## trigonal BaSi2 [P-3m1]
r²SCAN results
unit cell dimension a: 4.053 Å
lattice parameter c: 5.376 Å
ρ: 4.201 g cm⁻³
mean distance to the closest neighbouring atom: 2.730 Å
mean Ba–neighbor distance (6 nearest neighbors): 3.310 Å
expt.: a = 4.065, c = 5.347 Å (polycrystal, powder XRD), density 4.26 g/cm³ (high-pressure form, EuGe2 type)

## RbNiBiF6 [P3]
CHGNet 0.3.0 (machine-learned potential) results
remark: without LO-TO splitting
highest phonon wavenumber at q = 0 (without LO–TO splitting): 411 cm⁻¹

## NiPdGe [P4/nmm], uniaxial strain ε = +1% along [001]
HSE results
calculated bandgap: 0.00 eV

## NiCuCaP₂ [I-4m2]
r²SCAN results
300 K lattice-scattering resistivity in the basal plane: 14.94 μΩ cm
e-ph resistivity at 300 K (I ∥ c): 11.64 μΩ cm
electron-phonon coupling parameter: 0.215
electron mean free path at 300 K: 13.76 nm

## GaInSTe [P-3m1], (0001) in-plane biaxial strain of -1.5%
rVV10 results
remark: without LO-TO splitting
highest phonon wavenumber at q = 0 (without LO–TO splitting): 259 cm⁻¹

## TiZr₂Te₂ [Cmcm]
optB88-vdW results
density of electronic states g(E) within roughly 0.4 eV on either side of the Fermi level: 0.785 states/eV per atom

## Li2TaNbO6 [Amm2], +1% biaxial strain in the (001) plane, other dimensions held
revPBE0+SOC results
calculated bandgap: 5.88 eV

## Si₂STe₃ [Cm]
r2SCAN+D3(BJ) results
volume per atom: 33.0 Å³/atom

## Mg3ZnO4 [C2/m], +1.5% biaxial strain in the (100) plane
HSEsol results
calculated bandgap: 4.86 eV

## Ba3OS2 [P-3m1], +2.4% uniaxial strain along [1-100], other dimensions held
GGA-PBEsol results
lowest optical phonon frequency at Γ (imaginary shown as negative): -28.55 cm⁻¹

## KRbS₅ [Cm]
GGA-PBEsol results
lowest optical phonon frequency at Γ (imaginary shown as negative): 26.92 cm⁻¹
direction-averaged optical dielectric constant: 3.700
isotropically averaged refractive index n(λ → ∞): 1.923

## ZnAuZrSc [P4mm]
r2SCAN+D3(BJ) results
density of electronic states g(E) within roughly 0.2 eV on either side of the Fermi level: 0.893 states/eV per atom
average Fermi velocity: 2.614 10⁵ m/s

## CoIrZrMg [F-43m]
AM05 results
density of electronic states g(E) within roughly 0.2 eV on either side of the Fermi level: 0.356 states/eV per atom
average Fermi velocity: 3.330 10⁵ m/s

## MgGeP₂O₈ [C2/m]
r2SCAN-L results
volume per atom: 10.4 Å³/atom

## Ga₃Ba₂Si [P6/mmm], (11-20) in-plane biaxial strain of -2%
GGA-PBEsol results
remark: without LO-TO splitting
highest phonon wavenumber at q = 0 (without LO–TO splitting): 334 cm⁻¹

## GaSbO₄ (gallium antimonate) [P2/c]
PBEsol+U results
calculated bandgap: 1.29 eV

## BaMg2AsSb [P3m1]
evGW0@r2SCAN results
calculated bandgap: 1.65 eV

## AgCo₂Zr₂ [C2/m]
GGA-PBEsol results
remark: doubtful: two programs disagree under PBEsol
largest on-site spin moment: 0.226 μB

## CoSc₄ [I4/m], (100) in-plane biaxial strain of +1%
r²SCAN results
lowest optical phonon frequency at Γ (imaginary shown as negative): 90.06 cm⁻¹

## Cd₂K₃Cl₇ [I4/mmm]
r2SCAN+rVV10 results
volume per atom: 28.3 Å³/atom

## Cu₂SiCl₆ [R3]
mTASK results
me*: 0.99 m₀

## Zn₂STe [P3m1], uniaxial strain ε = +1.5% along [0001]
HSE results
calculated smallest direct gap: 1.162 eV

## Pd₂Nb [Immm], (100) in-plane biaxial strain of -3%
GGA-PBEsol results
remark: without LO-TO splitting
highest phonon wavenumber at q = 0 (without LO–TO splitting): 227 cm⁻¹

## Cd5HgSe6 [P3m1]
GGA-PBEsol results
remark: doubtful: the gap is so narrow that the bands may be crossed or inverted
calculated smallest direct gap: 0.127 eV